First-principles data

the iron trigallide(001) surface [#136] (film 9.7 angstroms in thickness) was studied in PBEsol, where its electron work function equals 4.53 eV.
Neutral antisite Na on the As sublattice (NaAs) in ZnNaAs [#129] (+2.25% biaxial strain in the (001) plane, 24-atom supercell) was studied in PBEsol, where its avg. 1NN radial relaxation around the defect (+ outward, − inward) equals -0.146 Å and its largest host-atom relaxation distance equals 0.521 Å.
Measurements on BN (cubic, F-43m) find an electron affinity of -0.3 eV. An atomically thin sheet of boron nitride [#187] (thickness of 2 layers) was studied in r²SCAN+rVV10 (remark: doubtful), where its conduction band minimum below the vacuum level equals 1.05 eV.
Within PBE, cesium tetrabromopalladate(II) [#123] is found to have a theoretical electronic band gap of 1.43 eV.
Within PBEsol, In substituting for Si (InSi) in fluorite-type cobalt disilicide [#225] (sublattice concentration 1/16) is found to have a substitution energy E_sub of 2.19 eV.
zircon-type BTaO4 was studied in PBE, where its ΔE_f equals -2.69 eV per atom.
The (010) surface of GeSi2N4 [P21/m] (7.5 Å film) was studied in PBE, where its conduction band minimum below the vacuum level equals 4.87 eV.
A neutral N vacancy (Vac_N) (next to 4 V and 2 W) in W2VN3 [#38] (periodic cell with 30 atoms) was studied in r2SCAN, where its average DOS within approximately ±0.4 eV of the Fermi level equals 0.418 states/eV per atom.
Within r2SCAN, an atomically thin sheet of Ti2Zr2Te5Se3 (remark: doubtful: it includes the strain energy of another functional's geometry) is found to have a ΔE_f of -1.08 eV per atom.
Within PBEsol, the baddeleyite-type NbNO(010) surface [#14] (film 7.5 angstroms in thickness) is found to have an average nearest-neighbor distance of 1.950 Å, a separation of the film's two opposite outermost atomic planes of 6.477 Å and a minimum interatomic distance of 1.875 Å.
Bi substituting for Ti (BiTi) (site 3 of 3) in Ti3SrBa2O9 [#156] (sublattice concentration 1/6) was studied in PBE+U, where its M_tot per cell equals 0.986 μ_B and its maximum spin magnetic moment on a single atom equals 0.161 μ_B.
Within PBEsol, a (100)-oriented slab of indium bismuthide (about 10 Å thick, with antimony in place of the outermost bismuth) is found to have an average DOS within approximately ±0.2 eV of the Fermi level of 0.343 states/eV per atom.
The (10-10) surface of 2H-LiNbS2 [P63/mmc] (14.4 Å film) was studied in revPBE, where its theoretical electronic band gap equals 0.00 eV.
Ti2LaLiO6 [#123] was studied in HSE03, where its theoretical electronic band gap equals 3.28 eV.
Within LDA, the NbSiC2(10-10) surface [#186] (film 11.0 angstroms in thickness) is found to have an average nearest-neighbor distance of 1.904 Å, a separation of the film's two opposite outermost atomic planes of 10.55 Å and a minimum interatomic distance of 1.793 Å.
An atomically thin sheet of tetradymite-type Bi2Se2Te (thickness of 3 layers) was studied in PBE+D3(BJ), where its cleavage energy equals 0.43 J m-2.
Au5CuNi2 [#10] was studied in EAM (force field), where its bulk elastic modulus equals 153 GPa.
Within HSE06@PBE, a (110)-oriented slab of mercury telluride (about 12 Å thick, with selenium in place of the outermost tellurium) is found to have an ionization potential of 5.43 eV.
A neutral S vacancy in a sheet of In2SeS (36-atom cell, from the pure elements) was studied in PBE+D3 (remark: doubtful: it includes the strain energy of another functional's geometry), where its formation energy E_f equals 2.43 eV.
Experimentally, Ca2N (R-3m) has a work function of 3.5 eV (photoemission). the dicalcium nitride(11-20) surface [#166] (film 5.3 angstroms in thickness) was studied in PBEsol, where its electron work function equals 2.43 eV.
Within LDA, a neutral Ti vacancy (VTi) (3-fold site) in Ti2NiMnO6 [#146] (vs. pure elements, 40 atoms/cell) (remark: doubtful: it includes the strain energy of another functional's geometry) is found to have a formation energy E_f of 7.16 eV.
the MoGeSi(010) surface [#43] (film 11.0 angstroms in thickness) was studied in PET-MAD-S 1.6 (machine-learned potential), where its surface energy γ equals 1.57 J m-2.
Within PBEsol, Al2InSc2N5 [#12] is found to have a V/N of 10.4 Å3/atom.
A neutral W vacancy (VW) (site 1 of 2) in W2NbTaC4 [#156] (periodic cell with 32 atoms) was studied in AM05, where its average DOS within approximately ±0.4 eV of the Fermi level equals 0.229 states/eV per atom.